Simulation summary

Compound & Symmetry & Case & experiment & Functional & Remark & Formation enthalpy [eV per atom] \\
\hline
rhombohedral Sc$_4$PdCo$_3$ & R$\bar{3}$m & - & - & RPA@r2SCAN & - & -0.5 \\
orthorhombic YTa$_3$O$_9$ & Pnma & - & - & DFT-PBEsol & - & -3.1 \\
trigonal ordered InP$_{0.5}$As$_{0.5}$ & P$\bar{3}$m1 & P$\bar{3}$m1-type order, 12% pairs of dissimilar atoms & - & DFT-PBEsol & - & 0.0 \\
orthorhombic ZrInSn & Cmcm & - & - & PET-MAD-S 1.6 (machine-learned potential) & - & -0.4 \\
LaCe2SnO & P4/mmm & - & - & DFT-r2SCAN & doubtful & -1.6 \\
rhombohedral MnIr$_2$In$_4$ & R$\bar{3}$m & - & - & BEEF-vdW & not the ground state & -0.1 \\
cubic Rb$_2$NbI$_6$ & Fm$\bar{3}$m & - & - & AM05 & - & -1.2 \\
2H-TaS$_2$ & - & - & formation enthalpy -354 kJ/mol, or -1.223 eV/atom (powder, Kubaschewski's thermochemical tables) & optB88-vdW & - & -1.3 \\
orthorhombic C$_2$H$_6$IBi & Pbca & - & - & r2SCAN+D3(BJ) & - & -0.2 \\
tetragonal Ta$_3$As$_2$ & P4/m & - & - & DFT-PBEsol & - & -0.4 \\
orthorhombic MgSc$_5$Cu$_3$Ni$_3$ & Imm2 & - & - & DFT-HSE06 & doubtful: it includes the strain energy of another functional's geometry & -0.3 \\
orthorhombic In$_5$As$_3$S$_3$ & Pmm2 & - & - & DFT-r2SCAN & - & -0.5 \\
orthorhombic Mn$_5$Zn & Cmmm & - & - & DFT-r2SCAN & doubtful: it includes the strain energy of another functional's geometry & 0.3 \\
rhombohedral CrV$_2$MoO$_6$ & R3 & - & - & DFT-PBEsol & - & -2.1 \\
Y4SnGeSe2 & P2/m & - & - & DFT-r2SCAN & - & -1.5 \\
rhombohedral Sn$_3$Ge$_6$Si$_5$ & R3m & - & - & DFT-PBEsol & - & 0.1 \\
trigonal LuInCr$_2$O$_8$ & P$\bar{3}$m1 & - & - & DFT-HSE06 & doubtful: it includes the strain energy of another functional's geometry & -1.9 \\
cubic TiIr$_4$Cu & F$\bar{4}$3m & - & - & DFT-HSE06 & doubtful: it includes the strain energy of another functional's geometry & 0.0 \\
rhombohedral MoAl$_5$ & R$\bar{3}$c & - & - & r2SCAN+rVV10 & - & -0.3 \\
trigonal K$_2$SrMnV$_2$O$_8$ & P$\bar{3}$m1 & - & - & DFT-HSE06 & - & -2.5 \\
rhombohedral HgAsP & R3m & - & - & DFT-HSE06 & doubtful: it includes the strain energy of another functional's geometry & 0.1 \\
tetragonal ordered PbS$_{0.25}$Se$_{0.25}$Te$_{0.5}$ & I4/mmm & - & - & DFT-r2SCAN & - & -0.5 \\
rhombohedral Pb$_4$SnS$_5$ & R$\bar{3}$m & - & - & DFT-PBEsol & - & -0.5 \\
cubic CaCuTiH$_6$ & F$\bar{4}$3m & - & - & AM05 & doubtful: it includes the strain energy of another functional's geometry & 0.0 \\
MgBeSnPbAs4 & C2 & - & - & SCAN & doubtful: it includes the strain energy of another functional's geometry & -0.2 \\
rhombohedral ordered PbHgSe$_{0.5}$Te$_{1.5}$ & R$\bar{3}$m & - & - & PET-MAD-S 1.6 (machine-learned potential) & - & -0.3 \\
tetragonal HfAlN & P4/nmm & - & - & DFT (LDA) & - & -1.3 \\
hexagonal W$_2$TiTe$_6$ & P$\bar{6}$m2 & - & - & r2SCAN+rVV10 & - & -0.3 \\
trigonal Pb$_3$Se$_2$Te & P31m & - & - & N12 & - & -0.3 \\
CoGeO3 & R32 & - & - & DFT-HSE06 & - & -1.6 \\
orthorhombic B$_4$PAsSb$_2$ & Pmm2 & - & - & DFT-PBEsol & - & 0.2 \\
Ir5Si3 & Cmmm & - & - & DFT-PBEsol & - & -0.5 \\